DFT results

1. BaSr2TiO5 [Immm]: DFT-r2SCAN net spin moment 0.0 μ_B/atom
2. calcium tin sulfide CaSnS2 [R-3m, No. 166]: vdW-DF3-opt2 formation enthalpy -1.4 eV per atom
3. strontium tin sulfide SrSn3S4 [R3m, No. 160]: r2SCAN+rVV10 mean atomic volume 26 Å³ per atom
4. P4O6S4 [R3c, No. 161]: r2SCAN+rVV10 mean atomic volume 19 Å³ per atom; vs experiment: P4O6S4 (I-4c2): volume 19.88 Å³/atom (diffraction)
5. intermetallic LiMgInSn [P4mm, No. 99]: DFT-PBEsol formation enthalpy -0.2 eV per atom
6. delafossite copper indium oxide: r2SCAN+rVV10 with independent particles and HSE06's gap, at long wavelengths Δn(ω→0) in the IPA 0.163, independent-particle refractive index in the long-wavelength limit 2.08
7. Ca2HgAs2 [Cmc21]: DFT-HSE06 mean atomic volume 26 Å³ per atom
8. intermetallic OsGa2Sn [P4_2/mnm, No. 136]: DFT-PBEsol density 9.90 g/cm³, DOS at E_F 0.20 per eV per atom
9. aluminum tin oxide AlSnO3 [P-31m, No. 162]: r2SCAN+rVV10 with independent particles and G0W0's gap, at long wavelengths Δn(ω→0) in the IPA 0.124, independent-particle refractive index in the long-wavelength limit 1.83
10. LaNiAsN [P-6m2]: DFT-r2SCAN (remark: the magnetic order is undecided) maximum on-site magnetic moment 0.33 μB, magnetization 0.14 T, spin polarization ratio at the Fermi energy (absolute value) 60 %, min(E_non-FM) − E_FM 2.2 meV per magnetic atom
11. manganese osmium boride MnOsB4 [P-6m2, No. 187]: DFT-PBE mean atomic volume 8 Å³ per atom
12. lanthanum rhodium platinum phosphide La2RhPtP2 [P-6m2, No. 187]: DFT-r2SCAN density 8.38 g/cm³, formation energy with respect to competing phases 16 meV atom⁻¹, DOS at E_F 0.31 per eV per atom
13. lithium palladium fluoride LiPdF2 [R-3m, No. 166]: DFT-r2SCAN density 5.93 g/cm³, formation energy with respect to competing phases -2 meV atom⁻¹, cohesive energy of the solid 3.98 eV per atom, DOS at E_F 0.12 per eV per atom
14. lithium yttrium cobalt oxide Li3Y2Co9O18 [C2/m, No. 12]: DFT-r2SCAN mean atomic volume 10 Å³ per atom
15. lutetium copper sulfide LuCuS2 [P3m1, No. 156]: DFT-r2SCAN maximum thickness-extensional electromechanical coupling k_t² 0.9 %, largest d_33 over all crystal orientations 4.3 pC/N, highest longitudinal piezoelectric stress constant 0.43 C/m2, maximum e31,f 0.36 C/m2, g_33,max 32.9 mV m/N, maximum energy harvesting figure of merit e31,f²/ε 1.0 GPa
16. elpasolite Cs2KAlF6 [Fm-3m, No. 225]: DFT-r2SCAN calculated band gap 8.0 eV